crystal  space group  case  observed  theory  volume [Å³ per atom]
Sr<sub>2</sub>ZrRuO<sub>6</sub>  I4/m  under biaxial strain of +2.4% in the (001) plane  -  GGA-PBEsol  13.2
TiSnS<sub>4</sub>  Cm  under biaxial strain of -2% in the (100) plane  -  PBE+D3(BJ)  20.2
hexagonal GeO<sub>2</sub>  -  -  volume 13.54 Å³/atom (298 K, diffraction)  LDA  12.4
B<sub>2</sub>NAs  R3m  -  -  PET-OMAD-S (machine-learned potential)  9.7
CaMn2Sb2  P-3m1  -0.8% biaxial strain in the (0001) plane  -  BLYP  27.0
TaMn2IrCo2  Pmma  -  -  GGA-PBE  13.2
Ga<sub>4</sub>P<sub>2</sub>AsSb  Amm2  -3% [100] uniaxial strain  -  GGA-PBE  23.3
RuPtS<sub>4</sub>  Cmmm  -  -  GGA-PBEsol  17.5
Bi<sub>4</sub>O<sub>3</sub>S<sub>3</sub>  P2/m  -  -  SevenNet-l3i5 (machine-learned potential)  20.9
Pt2Ni2GeSi  Cm  -  -  GGA-PBEsol  14.1
SrSiN<sub>2</sub>  P4/nmm  -  SrSiN2 (P21/c): volume 13.81 Å³/atom (diffraction)  optB88-vdW  12.9
Sn<sub>4</sub>C<sub>3</sub>Ge  R3m  -  -  r2SCAN+rVV10  18.7
YAgSTe  Pmm2  under biaxial strain of +1% in the (001) plane  -  LDA  24.0
Ge<sub>3</sub>Si<sub>2</sub>  R3m  under biaxial strain of -1.5% in the (100) plane  -  Tersoff (force field)  21.1
BaInAs  I4<sub>1</sub>md  -  -  GGA-PBEsol  31.2
Rb<sub>3</sub>Na<sub>2</sub>Br<sub>5</sub>  I4/mmm  -  -  SevenNet-l3i5 (machine-learned potential)  37.8
NbC  F-43m  -0.75% [111] uniaxial strain  unstrained NbC (Fm-3m): volume 11.16 Å³/atom (diffraction)  PET-OMat-S (machine-learned potential)  14.3
NaScO<sub>2</sub>  I4<sub>1</sub>/amd  -  NaScO2 (R-3m): volume 11.77 Å³/atom (diffraction)  SevenNet-l3i5 (machine-learned potential)  11.7
CdCu3S2Se2  P3m1  -  -  PET-OMAD-S (machine-learned potential)  19.8
delta-AuSn  -  -  volume 22.35 Å³/atom (diffraction)  PET-OMat-S (machine-learned potential)  23.9
HgZnSSe  P3m1  -  -  Stillinger-Weber (force field)  24.0
Ti<sub>3</sub>Sb  Pm-3n  -2.4% [001] uniaxial strain  unstrained Ti3Sb (Pm-3n): volume 17.76 Å³/atom (diffraction)  GGA-PBE  17.6
TiGeO<sub>4</sub>  F-43m  at 4.5 GPa  -  BLYP  22.8
LuSiGeNbO<sub>8</sub>  I-4m2  at 4 GPa  -  PET-OMAD-S (machine-learned potential)  11.1
ε-ZrH<sub>2</sub>  -  at 12 GPa  ZrH2 (I4/mmm) at ambient pressure: volume 9.13 Å³/atom (diffraction)  PET-MAD-S 1.6 (machine-learned potential)  8.4
HfZrS<sub>2</sub>Se<sub>2</sub>  Pm  +2.4% [010] uniaxial strain  -  PET-OMat-S+D3(BJ) (machine-learned potential)  23.3
4H-Ge  -  under biaxial strain of -1% in the (0001) plane  unstrained Ge (Fd-3m): volume 22.63 Å³/atom (diffraction)  GFN1-xTB (tight binding)  24.1
Ta<sub>2</sub>O<sub>5</sub>  Cm  -0.8% [001] uniaxial strain  unstrained Ta2O5 (Pmmm): volume 12.73 Å³/atom (diffraction)  SevenNet-0 (machine-learned potential)  13.2
CdZn<sub>3</sub>O<sub>4</sub>  Cm  +1% [100] uniaxial strain  -  PBE+D3(BJ)  13.2
InGaN2  P-4m2  -2% biaxial strain in the (001) plane  -  GGA-PBEsol  13.1
Ge<sub>3</sub>Si<sub>11</sub>  R3m  -0.5% [0001] uniaxial strain  -  GGA-PBEsol  20.5
orthorhombic NiGe  Pnma  -1.5% [100] uniaxial strain  unstrained NiGe (Pnma): volume 13.40 Å³/atom (diffraction)  PET-OMat-S (machine-learned potential)  13.6